Calculated properties

Formula, Space group, Case, experiment, Theory, Remark, Result
zincochromite (ZnCr2O4), -, -, "volume = 10.32 Å³/atom (298 K, diffraction)", r²SCAN+U, -, volume 10.3 Å³ per atom
orthorhombic LaGaO3, -, -, -, r²SCANh, -, electronic permittivity 4.41
Ba2CuTeO6, C2/m, -, -, vdW-DF2, it relaxed far from the starting structure, lattice constant a 10.975 Å; lattice constant b 5.826 Å; lattice constant c 10.379 Å; cell angle β 105.15 degrees
perovskite ErFeO3, -, -, ErFeO3 (Pnma): band gap = 2.1 eV (nanostructure), DFT (r2SCAN), 4f levels left out, calculated least direct gap 1.64 eV
Heusler Rh2MnGe, -, -, "a = 6.04 Å (L2_1 Heusler, X-ray powder diffraction)", HSEsol, -, lattice constant a 5.988 Å
CaC2-type BaC2, -, -, -, AM05, -, volume 22.6 Å³ per atom
rhombohedral Bi2Se3, R-3m, -, -, rVV10, -, elastic constant C33 44.4 GPa; elastic constant C44 23.0 GPa; elastic constant C66 28.4 GPa
delta-TaN, -, -, TaN (P6/mmm): volume = 11.31 Å³/atom (diffraction), hybrid DFT (HSE06), -, volume 10.5 Å³ per atom
BaMnF4 (barium manganese fluoride), Cmc21, -, "ordered moment = 4.8 μB (for Mn, neutron diffraction)", vdW-DF-cx, -, spin moment of Mn 4.08 μB
CaNb2O6 (calcium niobium oxide), Pbcn, using the r²SCAN-relaxed structure, -, DFT (PBEsol), on the structure from r²SCAN, electronic permittivity 4.73
AgGaTe2, I-42d, -, "band gap = 1.32 eV (chalcopyrite, direct)", hybrid DFT (HSE06), -, calculated band gap 1.19 eV
NaCl-type RbBr, -, based on the r²SCAN-rVV10 crystal structure, optical gap = 6.6 eV (lowest absorption peak), QSGW with the vertex, -, calculated band gap 7.63 eV
TlCr5Se8 (thallium chromium selenide), C2/m, -, -, OFR2, in its own antiferromagnetic order, net magnetic moment 0.00 μB per atom
thiospinel CuRh2S4, -, -, -, DFT-LDA, -, net magnetic moment 0.00 μB per atom
Ca12Al14O33 (calcium aluminum oxide), I-4, -, -, DFT (r2SCAN), -, highest phonon at Γ with LO-TO splitting 935 cm⁻¹
spinel FeCr2O4, -, -, "C44 = 116.7 GPa (chromite, single crystal, 298 K)", optB86b-vdW, -, elastic constant C33 247 GPa; elastic constant C44 70.4 GPa; elastic constant C66 70.4 GPa
BaNd2ZnO5 (barium neodymium zinc oxide), I4/mcm, -, -, r²SCANh, 4f levels left out, calculated least direct gap 4.56 eV
orthorhombic LaInO3, -, -, -, vdW-DF3-opt2, -, calculated band gap 2.84 eV
Fe2P (iron phosphide), P-62m, -, "saturation moment per atom = 0.9567 μB (hexagonal Fe2P type, magnetisation)", r²SCAN+D3, -, net magnetic moment 1.04 μB per atom
alpha-CuSCN, -, using the r²SCAN-relaxed structure, CuSCN (phase not stated): band gap = 3.4 eV (p-type), DD-RSH-CAM with spin-orbit coupling, -, calculated band gap 4.90 eV
pyrophanite (MnTiO3), R-3, -, "highest zone-centre phonon = 684 cm⁻¹ (ilmenite, ceramic, 300 K, Raman spectroscopy)", r²SCAN+rVV10, without LO-TO splitting, highest zone-center phonon frequency 670 cm⁻¹
Heusler Ni2HfAl, Fm-3m, -, -, PBE0, -, spin moment of Ni 0.00 μB
Fe2P-type Pt2Ge, -, -, -, r²SCANh, -, formation energy -0.44 eV per atom
BiCdO2Cl, P21/m, on the r2SCAN+rVV10 structure, -, hybrid DFT (HSE06), -, calculated least direct gap 4.29 eV